{"formula": "TaTi2C2Si", "sg": "P-6m2, No. 187", "case": "+1.6% uniaxial deformation along [11-20]", "xc": "DFT (r2SCAN)", "density of states within about 0.4 eV of the Fermi level [states/eV per atom]": 0.347, "energy relative to the unstrained cell [meV/atom]": 2.216, "uniaxial stress, positive in tension [GPa]": 3.905}
{"formula": "Cu2FeTiSe4", "sg": "I-42m", "xc": "r²SCAN+rVV10", "net moment [μB per atom]": 0.00}
{"formula": "C11b NbSi2", "xc": "SCAN", "volume [Å³ per atom]": 14.7, "observed": "NbSi2 (P6222): volume 14.60 Å³/atom (diffraction)"}
{"formula": "YIn2N3", "sg": "P-3m1, No. 164", "xc": "r²SCAN+rVV10", "elastic constant C33 [GPa]": 335.2, "elastic constant C44 [GPa]": 86.89, "Poisson's ratio (Hill average)": 0.267, "longitudinal speed of sound in a polycrystal [km/s]": 6.447, "transverse speed of sound in a polycrystal [km/s]": 3.637, "elastic Debye temperature [K]": 510.1}
{"formula": "SnSi3CGe3", "sg": "Amm2", "case": "+2% uniaxial strain along [010]", "xc": "DFT (PBEsol)", "lattice constant a [Å]": 3.627, "lattice constant b [Å]": 8.382, "lattice constant c [Å]": 9.694, "density [g/cm³]": 4.878, "mean distance to the nearest neighbour [Å]": 2.234, "shortest distance from Ge to its first shell of neighbours [Å]": 2.391}
{"formula": "ZrSi2O6", "sg": "C222, No. 21", "case": "ε_biax = +2.4% in the (001) plane, all other strains zero", "xc": "SevenNet-0 (machine-learned potential)", "energy relative to the unstrained cell [meV/atom]": 13.85, "mean in-plane stress, positive in tension [GPa]": 5.084}
{"formula": "NaCoO2", "sg": "Pmmn", "xc": "DFT (PBE)", "density of states within about 0.2 eV of the Fermi level [states/eV per atom]": 0.739, "spin polarisation near the Fermi level [%]": -67.28}
{"formula": "WMo3Se8", "sg": "P-6m2, No. 187", "case": "+0.5% (0001) biaxial strain", "xc": "rev-vdW-DF2", "energy relative to the unstrained cell [meV/atom]": 0.595, "mean in-plane stress, positive in tension [GPa]": 1.050}
{"formula": "BiNbC2", "sg": "P6_3mc, No. 186", "xc": "PBE+D3(BJ)", "remark": "without LO-TO splitting", "top optical phonon [cm⁻¹]": 720}
{"formula": "ZrGe2O6", "sg": "C222, No. 21", "xc": "PBE0@PBE", "calculated band gap [eV]": 6.78}
{"formula": "Si2CGe", "sg": "Cm, No. 8", "case": "+1% (001) biaxial strain", "xc": "DFT (PBEsol)", "energy relative to the unstrained cell [meV/atom]": 1.844, "mean in-plane stress, positive in tension [GPa]": 2.199, "density of states within about 0.4 eV of the Fermi level [states/eV per atom]": 0.111}
{"formula": "Cd5HgS2Se4", "sg": "P3m1, No. 156", "case": "+2.4% (0001) biaxial strain", "xc": "Stillinger-Weber (force field)", "energy relative to the unstrained cell [meV/atom]": 10.98, "mean in-plane stress, positive in tension [GPa]": 2.655}